Simulation summary

GGA-PBE gives Fe2Pt3Ni3 [Pmm2] a total magnetic moment per atom of 1.2 μB per atom.

GGA-PBEsol gives cubic Mo4GaS8 a total magnetic moment per atom of 0.0 μB per atom.

rev-vdW-DF2 gives MnBi2Se2Te2 [R3m] (+1% biaxial strain in the (0001) plane) a total magnetic moment per atom of 0.7 μB per atom.

GGA-PBEsol predicts that IrCo3 [P-6m2] (-2% biaxial strain in the (0001) plane) has a total magnetic moment per atom of 1.2 μB per atom.

LDA (VWN) gives IrCo [R-3m, no. 166] a total magnetic moment per atom of 0.6 μB per atom.

GGA-PBEsol gives CrTaS4 [Cmmm] (+1.5% uniaxial strain along [010], other dimensions held) a total magnetic moment per atom of 0.4 μB per atom.

DFT-LDA gives V2WMoS8 [P-6m2, no. 187] (+1.5% biaxial strain in the (0001) plane, other dimensions held) a total magnetic moment per atom of 0.0 μB per atom.

PW91 predicts that AgCo2 [P-3m1, no. 164] (on the lattice of RhCo2) has a total magnetic moment per atom of 1.1 μB per atom.

vdW-DF-cx gives FeMo2 [P-3m1, no. 164] (P-3m1 order with 50% unlike pairs) a total magnetic moment per atom of 0.8 μB per atom.

r²SCAN predicts that Cs2V2Al2O7 [Cm, no. 8] has a total magnetic moment per atom of 0.0 μB per atom.

DFT-LDA gives CoAl [R-3m, no. 166] (spins alternating (10-11) planes) a total magnetic moment per atom of 0.0 μB per atom.

PBE+U predicts that Mn2BiBr [P3m1] has a total magnetic moment per atom of 0.0 μB per atom.

r²SCAN gives Cs5RbFe2O5 [Cm, no. 8] a total magnetic moment per atom of 0.0 μB per atom.

GGA-PBE predicts that Co2NBr [P3m1] (remark: doubtful) has a total magnetic moment per atom of 0.2 μB per atom.

PBE+U predicts that Mg2Nb2CrO8 [C2/c] has a total magnetic moment per atom of 0.0 μB per atom.

r²SCAN+rVV10 predicts that rock-salt NiO (remark: not the ground state) has a total magnetic moment per atom of 1.0 μB per atom.

rVV10 predicts that VSnTe4 [P3m1, no. 156] has a total magnetic moment per atom of 0.3 μB per atom.

PBE+U predicts that KNiV2O7 [P2/c] has a total magnetic moment per atom of 0.1 μB per atom.

BLYP gives MgCo3O4 [P3m1, no. 156] (remark: not the ground state) a total magnetic moment per atom of 1.1 μB per atom.

PBE+U predicts that Sr2FeB2O6 [P21/c, no. 14] has a total magnetic moment per atom of 0.4 μB per atom.

GGA-PBE gives CdMn5Te6 [C2/m] a total magnetic moment per atom of 1.7 μB per atom.

GGA-PBEsol gives RhCoAs [Pnma, no. 62] (+1.2% uniaxial strain along [010]) a total magnetic moment per atom of 0.1 μB per atom.

PBE+U predicts that Eu2MnSi2O7 [P-421m, no. 113] has a total magnetic moment per atom of 0.8 μB per atom. When Eu2MnSi2O7 (P-421m) is measured, the saturation moment per atom is 0.75 μB (powder, M(H) up to 9 T at 1.8 K).

GGA-PBE gives La2ScRuO6 [P4/mmm, no. 123] (at 6 GPa) a total magnetic moment per atom of 0.1 μB per atom.